r²SCAN run on TaNbS4 in P-6m2 finished: transparency bandwidth above the lowest plasmon energy = 0.58 eV, hyperbolic window width ΔE = 0.50 eV, chroma = 10, perceptual lightness L* = 57, color coordinate a* = 2, b* (yellowness/blueness) = -10
PBEsol+DMFT at 600 K with no U on the anions run on Fe12O13 in P-1, #2 (remark: with a gap that is probably too wide) finished: photon energy at which an insulator's DMFT absorption coefficient reaches 5 μm⁻¹ = 3.5 eV, DMFT absorption coefficient at 633 nm = 0.1 per μm, 633 nm optical reflectivity within DMFT = 13 %, solar absorptance α_s of the 200 nm insulating film (DMFT) = 6 %
r²SCAN run on CrSb2 in C2/c finished: G-modulus = 26 GPa, E = 65 GPa
r²SCAN run on Ga2NiSc in Cmcm, #63 finished: average volume per atom = 15.3 Å³/atom [measured: volume 15.59 Å³/atom (diffraction)]